Computed values

We ran DFT (r2SCAN) on Bi2 Cu1 F8 [#12] and found that its formation energy is -2.36 eV per atom. When ordered Ta0.5Nb0.5N [#25] is calculated with DFT (r2SCAN), the formation energy is -1.34 eV per atom. We ran RPA@r2SCAN on Al1 As1 Ga2 N2 [#156] and found that its formation energy is -0.43 eV per atom. We ran hybrid DFT (HSE06) on Al1 Ga1 O1 S3 Zn1 [#1] and found that its formation energy is -1.27 eV per atom. When La3 O1 Sn1 [#221] is calculated with hybrid DFT (HSE06), the formation energy is -1.60 eV per atom. We ran PET-OMat-S (machine-learned potential) on TiRhAl5 [P4/mmm] and found that its formation energy is -0.56 eV per atom. We ran DFT (PBEsol) on Fe5 Ir1 [#65] and found that its formation energy is 0.00 eV per atom. We ran DFT (r2SCAN) on F6 In1 Ni1 [#148] and found that its formation energy is -2.33 eV per atom. Experiment gives V2O5 (Pmmn) a formation enthalpy of -1550 kJ/mol (298 K, Kubaschewski thermochemical tables). We ran HSE06+D3(BJ) on shcherbinaite (V2O5) and found that its formation energy is -2.26 eV per atom. When In3Sc2Au2Zn [P-4m2] is calculated with OFR2 (remark: doubtful: it includes the strain energy of another functional's geometry), the formation energy is -0.43 eV per atom. We ran TM on Co1 Nb1 Ru1 Si2 [#119] and found that its formation energy is -0.55 eV per atom. When NbSn3S8 [P-3m1] is calculated with DFT (PBEsol) (remark: doubtful: it includes the strain energy of another functional's geometry), the formation energy is -0.55 eV per atom.